Simulation summary

PBEsol+DMFT predicts that RuSr2N2 in No. 139 has a largest persistent d-electron local moment in the paramagnet of 0.079 μ_B, a largest instantaneous d-shell moment m_inst of 1.352 μ_B and a m*/m_band of 1.093.
SG4 predicts that Pt5Au in P4/mmm has a minimum optical phonon frequency ω_min at the Γ point (imaginary modes negative) of 50.08 cm-1.
DFT-LDA predicts that L12 SnPd3 in No. 221 ((111) in-plane biaxial strain of -1.5%) has a mean atomic volume of 15.0 Å3/atom. As measured, unstrained SnPd3 (Pm-3m) has a volume of 15.71 Å³/atom (diffraction).
HSE gives Sc2Sn2O7 in C2/m a calculated E_gap of 4.71 eV.
GGA-PBEsol predicts that TiPdIn in Cmcm (remark: doubtful: two programs disagree under PBEsol) has a near-Fermi-level density of states (DOS, window half-width ≈ 0.2 eV) of 0.804 states/eV per atom and a maximum spin magnetic moment on a single atom of 0.358 μ_B.
PBEsol+SOC predicts that MnCd2Te3 in No. 186 (remark: not the ground state) has a calculated E_gap of 0.17 eV.
HISS predicts that InZnRh2 in No. 123 has a mean atomic volume of 14.7 Å3/atom.
GGA-PBEsol gives B2 TiCo in Pm-3m (+2% biaxial strain in the (110) plane) a mean atomic volume of 13.0 Å3/atom.
HLE16 predicts that Pb3Zn2S5 in C2/m has a calculated E_gap of 1.52 eV.
HSE predicts that Ti3CN2 in No. 71 (remark: doubtful: it includes the strain energy of another functional's geometry) has a formation enthalpy of -1.61 eV per atom.
PET-OMat-S+D3(BJ) (machine-learned potential) gives mercury telluride in No. 62 a mean atomic volume of 32.1 Å3/atom. As measured, HgTe (F-43m) has a volume of 33.85 Å³/atom (diffraction).
MACE-MPA-0 (machine-learned potential) gives AuRbS in No. 63 (remark: doubtful: it relaxed to a cell whose proportions differ from the given one's by over 8%; without LO-TO splitting) a highest optical phonon frequency at Γ of 340 cm-1.
r²SCAN predicts that Sc4SbTe4 in C2/m has a near-Fermi-level density of states (DOS, window half-width ≈ 0.2 eV) of 0.349 states/eV per atom.
GGA-PBEsol gives Al3Ru5 in No. 187 a near-Fermi-level density of states (DOS, window half-width ≈ 0.2 eV) of 0.704 states/eV per atom.
rev-vdW-DF2 gives Pt4Ru2ScZr5 in No. 107 (remark: doubtful: it includes the strain energy of another functional's geometry) an enthalpy of mixing ΔH_mix from the P4/mmm end members Sc3RuPt2 and Zr3RuPt2 of -2.003 meV/atom.
GGA-PBEsol gives KLaS2 in P63/mmc (remark: without LO-TO splitting) a highest optical phonon frequency at Γ of 267 cm-1.